Simulation summary

According to DFT (PBE), V₃GeTe₅Se in Fmm2 ([010]–[001] shear strain: +1.5%) has a me* of 0.50 m_e.
At the MACE-MPA-0 (machine-learned potential) level, OsNa₂O₄ in P6̄2m (-1.2% biaxial strain parallel to (0001)) shows an E_strained − E_unstrained of 1.377 meV atom⁻¹ and an average of the two in-plane principal stresses (tension taken as positive) of -1.504 GPa.
According to DFT-LDA, CdPbSe₂ in R3̄m (remark: doubtful: it includes the strain energy of another functional's geometry) has a ΔHf of -0.46 eV atom⁻¹.
According to PET-OMat-S (machine-learned potential), In₆NSb₅ in P4̄m2 has a ΔHf of 0.06 eV atom⁻¹.
At the mBJ level, ordered Mg₀.₂₅Cd₀.₅Zn₀.₂₅S in P3m1 shows a mh* (harmonic average over directions) of 0.742 m_e.
According to r2SCAN meta-GGA, RuTiSr₂O₆ in P4/mmm (external pressure of 4 GPa) (remark: doubtful) has an electron spin polarization in an energy window around EF of -86.78 % and a highest spin magnetic moment among all atomic sites of 1.094 μ_B.
At the r2SCAN meta-GGA level, a 2D form of ordered VS₁.₅Se₀.₅ (remark: doubtful: it includes the strain energy of another functional's geometry) shows a ΔHf of -0.97 eV atom⁻¹.
According to rigid-ion Morse (force field), ordered Zr₀.₅Ti₀.₅O₂ in Cm (+1% biaxial strain parallel to (001)) (remark: doubtful) has a cell volume per atom of 14.0 Å3/atom.
At the DFT (PBEsol) level, K2PtCl6-type WRb₂Cl₆ (-2% biaxial strain parallel to (111)) shows a cell volume per atom of 25.5 Å3/atom. Experimentally, unstrained WRb2Cl6 (Fm-3m) has a volume of 27.42 Å³/atom (293 K, diffraction).
According to DFT (PBE), NbAs in Fm3̄m (remark: doubtful: differences from other cells or methods may come from unequal k-meshes, smearings or other settings) has a ΔHf of -0.22 eV atom⁻¹.
At the DFT (PBE) level, alpha-VNaO₃ in C2/c (-2% biaxial strain parallel to (001)) shows a cell volume per atom of 14.4 Å3/atom. Experimentally, unstrained VNaO3 (Cc) has a volume of 13.74 Å³/atom (diffraction).
According to SevenNet-l3i5 (machine-learned potential), TiBiO₃ in Pm3̄m has a cell volume per atom of 12.3 Å3/atom.
According to MACE-MPA-0 (machine-learned potential), SnO in Pmn2₁ (remark: doubtful: it includes the strain energy of another functional's geometry) has a ΔE (vs. Cmc21 phase) of -43.16 meV atom⁻¹.
At the vdW-DF-cx level, TiSiO₄ in Cmmm (+0.75% biaxial strain parallel to (001)) shows a cell volume per atom of 9.3 Å3/atom.
At the DFT (PBEsol) level, WHfN₂ in P3m1 (at the lattice parameters of TiWN₂) shows a density of states within about 0.2 eV of the Fermi energy of 0.222 states/eV per atom and an average Fermi velocity of 2.593 10⁵ m/s.
According to PBE+D3(BJ), WSSe in P3̄m1 (uniaxially strained by -1.2% along [11̄00]) has a cell volume per atom of 18.4 Å3/atom.